{"compound": "Y2MnFe3Ge4", "space_group": "C222", "method": "vdW-DF2", "density of states within about 0.2 eV of the Fermi level [states/eV per atom]": 0.865, "spin polarisation near the Fermi level [%]": -50.88, "largest spin moment on one atom [μB]": 1.942}
{"compound": "La3O", "space_group": "P6_322", "method": "HSE06", "formation energy [eV/atom]": -1.4}
{"compound": "Na2Zn2GeSn", "space_group": "P-6m2", "method": "PBEsol", "bulk modulus [GPa]": 34}
{"compound": "Pb2RuTaO6", "space_group": "P4/mmm", "system": "(110) in-plane biaxial strain of +2%", "method": "PBEsol", "magnetic moment [μB/atom]": 0.1}
{"compound": "U3Si2C2", "space_group": "I4/mmm", "method": "PBEsol", "lattice constant a [Å]": 3.607, "lattice constant c [Å]": 16.52, "density [g/cm³]": 12.28, "mean distance to the nearest neighbour [Å]": 2.104, "observed": "a = 3.574, c = 18.882 Å (single crystal, X-ray diffraction)"}
{"compound": "Si2N2O", "space_group": "Cmc21", "system": "+2.4% shear strain between [100] and [001]", "method": "PBEsol", "calculated band gap [eV]": 4.9}
{"compound": "C16H4Cl4N4", "space_group": "P-1", "system": "at 6 GPa", "method": "r2SCAN+D3(BJ)-ATM", "calculated smallest direct gap [eV]": 1.599}
{"compound": "Zr2VS4Se2", "space_group": "Cm", "method": "r2SCAN+D3(BJ)", "volume [Å³/atom]": 22}
{"compound": "Cs2MgZnP2", "space_group": "P-4m2", "method": "HLE17", "electron effective mass [m_e]": 0.28}
{"compound": "MnGaGe", "space_group": "P4/nmm", "system": "no spin", "method": "PBEsol", "density of states within about 0.4 eV of the Fermi level [states/eV per atom]": 0.960, "energy relative to the ferromagnetic start [meV per Mn atom]": 155.2}
{"compound": "Cs2PdHgBr6", "space_group": "I4/mmm", "system": "-2% uniaxial strain along [100]", "method": "PBEsol", "volume [Å³/atom]": 33}
{"compound": "Ba3PdO4", "space_group": "R-3c", "method": "r2SCAN", "density [g/cm³]": 6.372, "mean distance to the nearest neighbour [Å]": 2.350, "lattice constant a [Å]": 7.983, "lattice constant c [Å]": 16.50, "mean distance from the Pd site to its 3 nearest neighbours [Å]": 2.005}